Formula & Space group & System & Method & Average volume per atom [Å³/atom] & expt. \\
\hline
LiO2Cl & P42/ncm, No. 138 & - & rev-vdW-DF2 & 14 & volume 14.35 Å³/atom (293 K, diffraction) \\
intermetallic Sr4Au6AlGa & Fmm2, No. 42 & - & PET-OMAD-S (machine-learned potential) & 25 & - \\
strontium tin lead oxide Sr8SnPbO12 & R-3, No. 148 & -2% uniaxial deformation along [11-20] & PBEsol & 15 & - \\
CaIrSiSn & Cmc21, No. 36 & pressure: 2 GPa & PET-OMat-S (machine-learned potential) & 20 & - \\
scandium iron antimonide ScFeSb & P63mc, No. 186 & opposite spins on successive (11-20) layers & PBEsol & 18 & - \\
lead hafnium oxide PbHfO3 & Amm2, No. 38 & - & PBEsol & 14 & PbHfO3 (Pbam): volume 14.12 Å³/atom (diffraction) \\
Cu3CS4 & I-42m & - & BEEF-vdW & 16 & - \\
ordered Cd0.625Hg0.375S & P3m1, No. 156 & 25% unlike-species pairs, P3m1 ordering & LDA & 24 & - \\
ScCuO3 & Pbcm & - & r2SCAN & 11 & - \\
TiSeS4 & P2/m, No. 10 & (100) plane strained biaxially by -3.6% & rev-vdW-DF2 & 19 & - \\
SbN3 & R3 & - & r2SCAN & 13 & - \\
U2Nb & P6/mmm & - & HSE06 & 19 & - \\